Simulation summary

Calculations on GaAlSb₂ in R3̄m with DFT-LDA yield a density of states within about 0.2 eV of the Fermi level of 0.525 states/eV per atom and a mean Fermi velocity of 9.231 10⁵ m/s.
Calculations on NbSiC₂ in P3m1 with DFT (PBEsol) (remark: doubtful: the average over energy may be far from the value at the Fermi level itself, and can even change the other way) yield a density of states within about 0.2 eV of the Fermi level of 0.592 states/eV per atom.
Calculations on Ti3CN2 in I4/mmm (on the lattice of Zr3CN2) with WC yield a density of states within about 0.2 eV of the Fermi level of 0.460 states/eV per atom.
Calculations on YAs in Fm3̄m (on the lattice of ScAs) with DFT (PBEsol) yield a density of states within about 0.2 eV of the Fermi level of 0.130 states/eV per atom, a Drude plasma energy (mean over directions) of 3.268 eV and a resistivity times mean free path, ρλ (mean over directions) of 37.27 10⁻¹⁶ Ω m².
Calculations on ZrHfN₂ in P6̄m2 with DFT-LDA yield a density of states within about 0.2 eV of the Fermi level of 0.251 states/eV per atom.
With r²SCAN+SOC, we obtain for ZrTaNb2N4 in P4mm a density of states within about 0.2 eV of the Fermi level of 0.404 states/eV per atom.
With PW91, we obtain for CaIrSi₃ in I4mm a density of states within about 0.2 eV of the Fermi level of 0.374 states/eV per atom.
With PBEsol+SOC, we obtain for hexagonal HfB₂ (+1.5% shear strain between [1-100] and [11-20]) a density of states within about 0.2 eV of the Fermi level of 0.098 states/eV per atom.
With DFT (PBEsol), we obtain for Nb₂B in P3̄m1 a density of states within about 0.2 eV of the Fermi level of 0.666 states/eV per atom, an elastic constant C11 of 356.8 GPa, an elastic constant C12 of 133.5 GPa, an elastic constant C13 of 106.2 GPa, an elastic constant C33 of 330.2 GPa and an elastic constant C44 of 16.90 GPa.
Calculations on IrO2 in P42/mnm (-2.4% biaxial strain in the (001) plane) with BLYP yield a density of states within about 0.2 eV of the Fermi level of 0.518 states/eV per atom, an energy relative to the unstrained cell of 18.54 meV/atom and a mean in-plane stress, positive in tension of -10.93 GPa.
Experiment gives unstrained Li (Im-3m) a plasma energy of 6.4 eV (Drude fit to optical data). Calculations on 9R Li in R3̄m (+3.38% shear strain between [11-20] and [0001]) with DFT (PBEsol) yield a density of states within about 0.2 eV of the Fermi level of 0.496 states/eV per atom, a mean Fermi velocity of 7.711 10⁵ m/s, a Drude plasma energy (mean over directions) of 6.528 eV, a resistivity times mean free path, ρλ (mean over directions) of 9.552 10⁻¹⁶ Ω m², an energy relative to the unstrained cell of 0.420 meV/atom and a shear stress of 0.175 GPa.
Calculations on TaZr₂NbN₄ in P6̄m2 with DFT-LDA yield a density of states within about 0.2 eV of the Fermi level of 0.359 states/eV per atom.
As measured, TaC (Fm-3m) at ambient pressure has a plasma energy of 7.9 eV (fit to optical phase data). Calculations on rock salt TaC in Fm3̄m (at 5 GPa) with DFT (PBEsol) yield a density of states within about 0.2 eV of the Fermi level of 0.307 states/eV per atom, a mean Fermi velocity of 9.744 10⁵ m/s, a Drude plasma energy (mean over directions) of 8.369 eV and a resistivity times mean free path, ρλ (mean over directions) of 6.898 10⁻¹⁶ Ω m².
Calculations on Mg₃S₂ in R32 with DFT (PBEsol) yield a density of states within about 0.2 eV of the Fermi level of 0.435 states/eV per atom.
With r2SCAN meta-GGA, we obtain for W3Ag in Cmmm a density of states within about 0.2 eV of the Fermi level of 0.600 states/eV per atom, a mean Fermi velocity of 5.388 10⁵ m/s, a Drude plasma energy (mean over directions) of 6.034 eV and a resistivity times mean free path, ρλ (mean over directions) of 8.765 10⁻¹⁶ Ω m².
With DFT-LDA, we obtain for LiRhIn₂ in Fm3̄m a density of states within about 0.2 eV of the Fermi level of 0.348 states/eV per atom, a mean Fermi velocity of 9.389 10⁵ m/s, a shear modulus (Hill average) of 44.90 GPa, a Young's modulus (Hill average) of 119.5 GPa, an elastic constant C11 of 144.2 GPa and an elastic constant C12 of 104.9 GPa.